Calculated properties

| Compound | Space group | Case | Theory | Remark | Result | lab value |
|---|---|---|---|---|---|---|
| ordered Mg0.5Hg0.5S | No. 115 | -3% [100] uniaxial strain | HSE06 | - | calculated Eg^dir 1.905 eV | - |
| NbCu5 | No. 65 | - | r2SCAN+rVV10 | - | V/N 13 Å³ per atom | - |
| ordered Mg0.5Cd0.25Zn0.25O | No. 115 | pressure: 8 GPa | PBEsol | without LO-TO splitting | highest-frequency Γ mode without LO–TO splitting 646 cm-1 | - |
| Li5HF4 | No. 166 | - | TASK | - | electron band mass 0.67 m_e | - |
| Ge7C | No. 38 | ε_biax = +1.6% in the (001) plane | PBEsol | without LO-TO splitting | highest-frequency Γ mode without LO–TO splitting 514 cm-1 | - |
| ilmenite-type MnNiO3 | No. 148 | ε_biax = -2% in the (0001) plane | ωB97X | - | calculated energy band gap 8.4 eV | MnNiO3 (rhombohedral, R-3): band gap = 2.2 eV (nanostructure, UV-visible absorption) |
| LaGa6Al | No. 123 | - | WC | - | V/N 20 Å³ per atom | - |
| CoAgInSe3 | Cm | - | PBEsol | not the ground state | magnetic moment per atom 0.4 μB per atom | - |
| Pd2MgCu3 | No. 123 | lattice parameters set to Pd2AgCu3 values | PBEsol | - | average DOS within approximately ±0.2 eV of the Fermi level 0.338 states/eV per atom | - |
| Ta5VC6 | No. 164 | - | r2SCAN-L | doubtful: it includes the strain energy of another functional's geometry | E_f -0.6 eV/atom | - |
| CuInSe2 | No. 115 | - | PBEsol | without LO-TO splitting | highest-frequency Γ mode without LO–TO splitting 207 cm-1 | CuInSe2 (I-42d): highest zone-centre phonon = 212 cm⁻¹ (unpolarised far-infrared reflectivity) |
| Ti2TaNb3 | P3m1 | on the lattice of Ti2TaW3 | TASK | - | average DOS within approximately ±0.2 eV of the Fermi level 1.134 states/eV per atom | - |
| CuAgB2S4 | No. 82 | (100)-plane biaxial strain: +2.4%, cell clamped out of plane | r2SCAN+D4 | - | calculated Eg^dir 2.329 eV | - |
| Hf2V3Pt | No. 166 | - | HSE06 | - | calculated energy band gap 0.0 eV | - |
| AuCuIn2Te4 | No. 121 | - | optB88-vdW | - | V/N 33 Å³ per atom | - |
| Si-III | - | ε_biax = +1% in the (111) plane | GFN1-xTB (tight binding) | - | V/N 20 Å³ per atom | unstrained Si (Ia-3): volume = 18.26 Å³/atom (diffraction) |
| Pd2Ag3 | C2/m | - | PBEsol | without LO-TO splitting | highest-frequency Γ mode without LO–TO splitting 184 cm-1 | - |
| Mg5STe4 | R3m | - | r2SCAN+D4 | - | electron band mass 0.28 m_e | - |
| Be2CdSSe2 | Cmc21 | - | r2SCAN | - | electron band mass 0.28 m_e | - |
| Pd4Sn | P2/m | - | SCAN+rVV10 | - | V/N 17 Å³ per atom | - |
| ordered Cd0.5Hg0.25Zn0.25S | No. 115 | - | GAM | - | calculated energy band gap 1.0 eV | - |
| PtLi2In | No. 123 | - | MACE-MPA-0 (machine-learned potential) | - | V/N 16 Å³ per atom | - |
| ordered Mg0.5Cd0.5O | No. 160 | - | PET-MAD-S 1.6 (machine-learned potential) | without LO-TO splitting | highest-frequency Γ mode without LO–TO splitting 564 cm-1 | - |
| ZrSnPtS6 | No. 156 | - | r2SCAN+D3(BJ) | - | E_f -1.0 eV/atom | - |
| In2AlBAs4 | No. 38 | - | WC | - | calculated energy band gap 0.0 eV | - |
| Sc2Te3 | No. 15 | - | LDA | - | average DOS within approximately ±0.2 eV of the Fermi level 0.103 states/eV per atom | - |
| L12 TaRh3 | - | +6.75% shear, axes [110] and [001] | r2SCAN | - | mean NN distance 2.667 Å; min. Ta–1NN distance 2.667 Å; longest Ta–X distance (X = first-shell neighbor) 2.798 Å | - |
| Cs2H2SSe | No. 1 | - | HSE06 | - | V/N 34 Å³ per atom | - |
| Pd | - | - | PBEsol+DMFT | - | maximum long-time d-shell magnetic moment in the paramagnetic phase 0.132 μB; largest instantaneous d-shell magnetic moment 0.735 μB; mass enhancement m*/m 1.289 | - |
| AlGaNb2O8 | Cm | - | PBEsol | doubtful | mh* (harmonic average over directions) 2.657 m_e | - |
| RhIn | No. 194 | - | r2SCAN | - | V/N 19 Å³ per atom | RhIn (Pm-3m): volume = 16.32 Å³/atom (diffraction) |
| CuNiO2 | No. 12 | ε_biax = -1% in the (001) plane | r2SCAN | doubtful | a 5.368 Å; unit-cell parameter b 2.791 Å; c-axis length 5.591 Å; density 6.797 g/cm^3; mean NN distance 1.979 Å; min. Cu–1NN distance 1.961 Å | - |